First-principles data

Bi$_5$Y$_6$Te$_7$ [C222], compare: mixture / PBEsol / band gap in PBEsol 0.00 eV
kyanite-type Al2GeO5 [P-1], temperature: 300 / r2SCAN / lattice thermal conductivity along c at 300 K by the Boltzmann equation in r2SCAN 22.69 W/(m K)
CF4 [I-43m], (100) surface / r²SCAN+rVV10 / surface energy 0.08 J/m²
Sc$_3$KTe$_4$ [R-3m], (10-17) surface / r2SCAN (remark: perhaps lowered by a distortion) / surface energy 0.50 J/m²
Al$_2$Fe$_3$Si$_3$ [P-1], temperature: 300 / Boltzmann equation in PET-MAD, on a structure that the potential relaxed and DFT didn't / mean lattice thermal conductivity at 300 K by the Boltzmann equation in a learned potential 9.81 W/(m K) / lattice thermal conductivity in its best direction at 300 K by the Boltzmann equation in a learned potential 10.81 W/(m K) / lattice thermal conductivity in its worst direction at 300 K by the Boltzmann equation in a learned potential 8.84 W/(m K) / ratio of the best direction's lattice thermal conductivity to the worst's at 300 K by the Boltzmann equation in a learned potential 1.22 / mean lattice thermal conductivity with one isotope of each element at 300 K by the Boltzmann equation in a learned potential 9.89 W/(m K) / mean width of the phonons, as a share of their frequency, at 300 K by the Boltzmann equation in a learned potential 0.85 %
Ti$_{12}$Bi$_{10}$O$_{39}$ [P1] / r²SCANh / magnetic moment 0.00 μB per atom
SnMgAs$_8$ [C222$_1$] / r²SCAN+rVV10 / magnetic moment 0.00 μB per atom
Al$_8$CaBa [P4/mmm], spin-orbit: if heavy / linear response in r²SCAN / electron-phonon coupling λ 0.37
Ba2WO4(O2) [P21/c] / r²SCAN+rVV10 / formation energy -2.59 eV per atom
TbTlF$_4$ [P3m1] / r2SCAN / formation energy -3.60 eV per atom
Ir$_3$RuO$_8$ [Immm] / r2SCAN / ratio of the second-greatest to the greatest of the three principal plasma energies 0.92 / share of sunlight that a flat surface absorbs 59 % / transmittance of daylight through a film 10 nm thick 75 % / plasmonic quality −ε1/ε2 at 633 nm 0.28 / reflectance at 633 nm 35 % / contrast of the reflectance between polarisations at 633 nm 25 points
AlBe$_2$MgAgTe$_5$ [P1], bands: r2scan, direction: fastest, kelvin: 300, field: 100, length: 50 / Monte Carlo on r²SCAN's valleys / electron mobility along the field by Monte Carlo 120 cm²/(V s)
Be6SiO8 [I-42m] / r²SCAN, at 300 K with vibrations / volume at 300 K with vibrations by r2SCAN 7.67 Å³ per atom
In$_2$Pd$_5$Li$_2$ [P4/mmm] / r2SCAN / density 9.21 g/cm³ / energy above competing phases 66 meV/atom / cohesive energy 3.68 eV/atom / states at Fermi level 0.28 per eV per atom
Pd3PtI4Br4 [P21] / r2SCAN / calculated band gap 0.90 eV
Ga$_2$CdSiP$_4$ [I-4] / r2SCAN / volume 20.8 Å³ per atom
polonium dioxide [Fm-3m], nonmagnetic calculation / HSE06 / volume 13.3 Å³ per atom; vs experimental value: PoO2 (Fm-3m): volume 14.93 Å³/atom (diffraction)
MoCu$_3$O$_6$ [P1] / Boltzmann equation in r²SCAN+U (remark: without scattering by spins) / ratio of the best direction's lattice thermal conductivity to the worst's at 300 K by the Boltzmann equation in r2SCAN+U 3.47 / lattice thermal conductivity in its worst direction at 300 K by the Boltzmann equation in r2SCAN+U 1.15 W/(m K) / mean lattice thermal conductivity at 300 K by the Boltzmann equation in r2SCAN+U 2.69 W/(m K)
PdAu2SiSe4 [Ibam] / r²SCAN+rVV10 / energy above competing phases 19 meV/atom
Pt$_4$ThSi [P6/mmm] / PBEsol / formation energy -0.89 eV per atom
In$_4$BaTe$_7$ [P4/mbm] / r²SCAN+rVV10 / shear modulus 19 GPa / Young's modulus 46 GPa
Al$_3$MgCaSrSi$_3$P [Pm] / Meep, on r²SCAN with the gap of HSE06 / wire-grid extinction ratio at 365 nm 55.9 dB / wire-grid transmittance at 365 nm 59 %
V$_3$MnCl$_8$ [P-3m1], temperature: 300 / Boltzmann equation in r²SCAN+U+rVV10 (remark: without scattering by spins) / mean lattice thermal conductivity in r2SCAN+U with dispersion forces at 300 K 6.7 W/(m K) / lattice thermal conductivity in its worst direction at 300 K by the Boltzmann equation in r2SCAN+U 1.25 W/(m K) / ratio of the best direction's lattice thermal conductivity to the worst's at 300 K by the Boltzmann equation in r2SCAN+U 7.54
Li6Mg2GeS6 [R-3] / r2SCAN / calculated least direct gap 3.41 eV